Computed values

* AlInY2N4 (Pm, monoclinic), Si substitutional on Al, 1 of 4 replaced: r2SCAN+rVV10 calculated largest spacing between adjacent energy levels near the Fermi level 1.034 eV, calculated gap between the highest occupied and lowest unoccupied levels 0.000 eV
* Al3InAs3Sb (R3m, rhombohedral), neutral As on the Sb site, cell size N_atoms = 32: TPSSh calculated largest spacing between adjacent energy levels near the Fermi level 1.241 eV, calculated gap between the highest occupied and lowest unoccupied levels 1.241 eV
* fergusonite NbLaO4, K substitutional on La, 1 of 4 replaced: r2SCAN+D3(BJ) calculated largest spacing between adjacent energy levels near the Fermi level 2.747 eV, calculated gap between the highest occupied and lowest unoccupied levels 0.000 eV; vs experiment: undoped NbLaO4 (monoclinic fergusonite, C2/c): band gap = 4.35 eV (powder, UV-vis diffuse reflectance)
* Mg4SeTe3 (R3m, rhombohedral), Bi substitutional on Se, 1 of 4 replaced: PBE0-1/3 (remark: doubtful) calculated largest spacing between adjacent energy levels near the Fermi level 1.936 eV